First-principles data

1. rocksalt ZnSe: DFT (LDA) atomic volume 18.1 Å3/atom; vs experiment: ZnSe (F-43m): volume 22.76 Å³/atom (diffraction)